ordered W0.5Mo0.5N (P3m1) (ordering with P3m1 symmetry, 6% of pairs unlike) was studied in PBE+SOC (remark: doubtful: it includes the strain energy of another functional's geometry), where its E − E(P3m1 order, 12% unlike pairs) equals 3.022 meV atom⁻¹.
Within MACE-MPA-0+D3(BJ) (machine-learned potential), a 2D slab of GaSe (-1.2% in-plane biaxial strain) is found to have a lowest zone-center optical phonon frequency (negative if imaginary) of 58.48 cm^-1.
CN3Nb4 (Pmn2_1) was studied in r²SCAN, where its electronic density of states near the Fermi level (within about 0.4 eV) equals 0.300 states/eV per atom.
Within GGA-PBE, InGa3Al2P6 (Cm) is found to have a unit-cell parameter a of 20.51 Å, a lattice parameter b of 3.944 Å, a unit-cell parameter c of 6.832 Å, a crystallographic density Dx of 3.592 g/cm³, a mean nearest-neighbor separation of 2.392 Å and an angle between the a and c axes of the conventional cell of 109.4 °.
Within GGA-PBEsol, fcc Ir (Fm-3m) is found to have an elastic tensor component C44 of 285.0 GPa, a Poisson's ratio (Voigt–Reuss–Hill average) of 0.239, a polycrystalline longitudinal sound velocity of 5.603 km/s, a S-wave velocity of the polycrystalline material of 3.282 km/s and a θD^el of 448.9 K. In experiments on Ir (Fm-3m), the C44 is 256 GPa (single crystal, 300 K), the Poisson's ratio is 0.26, the longitudinal speed of sound is 5.416 km/s (cubic, 0 K), the transverse speed of sound is 3050 m/s (fcc) and the Debye temperature is 420 K (cubic).
Within GLLB-SC, PbTi2SnO6 (P4mm) is found to have a hole effective mass (harmonic mean over directions) of 0.611 m₀.
Within GGA-PBEsol, wurtzite MgTe (P6_3mc) (+2% (11-20) biaxial strain, out-of-plane dimension fixed) is found to have a total (electronic + ionic) dielectric constant of 8. As measured, unstrained MgTe (β, wurtzite, P63mc) has a static permittivity of 6.1.
Al3As4In4P3 (R3m) was studied in r²SCAN (remark: doubtful: it includes the strain energy of another functional's geometry), where its formation energy equals -0.5 eV per atom.
famatinite Cu3S4Sb (I-42m) (-1.5% (100) biaxial strain) was studied in r²SCAN, where its calculated band gap equals 0.0 eV. When unstrained Cu3S4Sb (famatinite, I-42m) is measured, the band gap is 0.74 eV (298 K).
Within SevenNet-0+D3(BJ) (machine-learned potential), MgO (F-43m) (lattice fixed to that of ZnO) is found to have a G_VRH of 45.70 GPa, a VRH-averaged elastic modulus E of 120.8 GPa, an elastic tensor component C11 of 142.1 GPa, an elastic tensor component C12 of 98.47 GPa and an elastic tensor component C44 of 74.58 GPa. In the lab, unstrained MgO (Fm-3m) shows a shear modulus of 131 GPa. In the lab, unstrained MgO (cubic, Fm-3m) shows a Young's modulus of 320 GPa.
Within GGA-PBE, SZr (P4/nmm) is found to have a volume per atom of 18 Å3/atom. Experiment gives SZr (P4/nmm) a volume of 19.88 Å³/atom (diffraction).
Within HSE06@PBE, anti-Ruddlesden–Popper As2Ca4O (uniaxially strained by +1% along [001]) is found to have a calculated direct gap Eg,dir of 2.373 eV.
Within HSE06@PBE, CaCl2Cs2H2 (P4/mmm) is found to have a calculated direct gap Eg,dir of 5.080 eV.
C2Hf5N3 (I4/mmm) (uniaxially strained by +2.4% along [001]) was studied in GGA-PBEsol, where its average transverse strain equals -0.336 %.
Within HSE, Se4SnV (P2/m) is found to have a net spin moment of 0.0 μ_B/atom.
BiFe2O6Sc (R3) was studied in GGA-PBE (remark: doubtful), where its hole effective mass (harmonic mean over directions) equals 1.760 m₀.